Computed values

Crystal & Space group & System & Method & Result & experimental value \\
\hline
OsMg$_2$H$_6$ & Fm$\bar{3}$m & +3% equibiaxial strain in (111) & DFT (PBEsol) & unit-cell parameter a 6.711 angstrom; ρ$_{calc}$ 5.389 g cm⁻³; mean nearest-neighbour (NN) spacing 1.840 angstrom; shortest Mg–X distance (X in the first shell) 2.332 angstrom; d$_{max}$ from Mg to its first coordination shell 2.409 angstrom; relative change in the (111) interplanar spacing -1.617 % & unstrained OsMg2H6 (K2PtCl6 type, Fm-3m): a = 6.683 Å (powder, X-ray and neutron diffraction) \\
Ge$_2$N$_2$O & Cmc2$_1$ & - & DFT (PBEsol) & unit-cell parameter a 9.340 angstrom; cell length b 5.783 angstrom; unit-cell edge length c 5.127 angstrom; ρ$_{calc}$ 4.540 g cm⁻³; mean nearest-neighbour (NN) spacing 1.790 angstrom & a = 9.312, b = 5.755, c = 5.105 Å (diffraction, on the paper's own axes) \\
CdCsClI$_2$ & Pmmm & +1% equibiaxial strain in (010) & DFT (PBE) & unit-cell parameter a 4.532 angstrom; cell length b 5.244 angstrom; unit-cell edge length c 8.341 angstrom; ρ$_{calc}$ 4.478 g cm⁻³; mean nearest-neighbour (NN) spacing 3.090 angstrom; shortest Cs–X distance (X in the first shell) 4.044 angstrom & - \\
InScAl$_2$N$_4$ & P2/m & +0.8% [001] uniaxial strain & DFT (r2SCAN) & unit-cell parameter a 5.265 angstrom; cell length b 3.054 angstrom; unit-cell edge length c 5.376 angstrom; ρ$_{calc}$ 5.499 g cm⁻³; mean nearest-neighbour (NN) spacing 2.119 angstrom; shortest Al–X distance (X in the first shell) 2.068 angstrom & - \\
CrTi$_2$Sr$_3$O$_9$ & Cmmm & - & PBE+U & unit-cell parameter a 5.567 angstrom; cell length b 16.70 angstrom; unit-cell edge length c 3.903 angstrom & - \\
H$_2$MnFeO$_4$ & Pmc2$_1$ & at 4 GPa & DFT (r2SCAN) & unit-cell parameter a 3.021 angstrom; cell length b 4.477 angstrom; unit-cell edge length c 9.687 angstrom; ρ$_{calc}$ 4.482 g cm⁻³; mean nearest-neighbour (NN) spacing 1.380 angstrom; shortest O–X distance (X in the first shell) 0.995 angstrom & - \\
ScY & P$\bar{6}$m2 & - & DFT (PBEsol) & unit-cell parameter a 3.446 angstrom; unit-cell edge length c 5.317 angstrom; ρ$_{calc}$ 4.064 g cm⁻³; mean nearest-neighbour (NN) spacing 3.321 angstrom; shortest Sc–X distance (X in the first shell) 3.321 angstrom; d$_{max}$ from Sc to its first coordination shell 3.446 angstrom & - \\
WMoS3Te & P3m1 & - & rev-vdW-DF2 & unit-cell parameter a 3.253 angstrom; unit-cell edge length c 12.80 angstrom; ρ$_{calc}$ 7.126 g cm⁻³; mean nearest-neighbour (NN) spacing 2.472 angstrom & - \\
B2 ZnNi & - & - & DFT (PBE) & unit-cell parameter a 2.889 angstrom; ρ$_{calc}$ 8.548 g cm⁻³; mean nearest-neighbour (NN) spacing 2.502 angstrom; min. NN distance for Ni 2.502 angstrom & a = 2.914 Å (β, CsCl type, high-temperature phase, above 890°) \\
VNbN$_2$ & Pmma & +1% equibiaxial strain in (010) & DFT (PBE) & unit-cell parameter a 5.432 angstrom; cell length b 2.883 angstrom; unit-cell edge length c 5.056 angstrom; ρ$_{calc}$ 7.209 g cm⁻³; mean nearest-neighbour (NN) spacing 2.150 angstrom; shortest N–X distance (X in the first shell) 2.146 angstrom & - \\
In$_2$Pt$_4$Mn$_2$Dy & P6$_3$/mmc & - & DFT (PBE) & unit-cell parameter a 4.463 angstrom; unit-cell edge length c 20.02 angstrom & - \\
NbTiSr$_2$O$_6$ & P4/mmm & - & DFT (PBEsol) & unit-cell parameter a 3.959 angstrom; unit-cell edge length c 7.919 angstrom; ρ$_{calc}$ 5.512 g cm⁻³; mean nearest-neighbour (NN) spacing 2.121 angstrom & - \\